Computed values

formula & symmetry & measured & theory & remark & formation energy [eV per atom] \\
\hline
AgAsS & Pnma & - & HSE & doubtful: it includes the strain energy of another functional's geometry & -0.12 \\
Na3VH6 & R-3 & - & r²SCAN & doubtful: the run may have ended in a false, metastable or unconverged electronic or spin state & -0.17 \\
GdGeO & C2/m & - & HSE & - & -2.23 \\
BeCd2Zn5Te8 & R3m & - & OFR2 & doubtful: it includes the strain energy of another functional's geometry & -0.45 \\
CaWO4 & P2/c & CaWO4 (I41/a): formation enthalpy -1645 kJ/mol (298 K, Barin's thermochemical tables) & LAK & doubtful: it includes the strain energy of another functional's geometry & -2.92 \\
TaV2N & C2/m & - & HSE & doubtful: it includes the strain energy of another functional's geometry & -0.86 \\
LaCaSi4 & P6/mmm & - & HSE & doubtful: it includes the strain energy of another functional's geometry & -0.45 \\
Sn5GeSi3C3 & Cm & - & MACE-MPA-0 (machine-learned potential) & - & 0.56 \\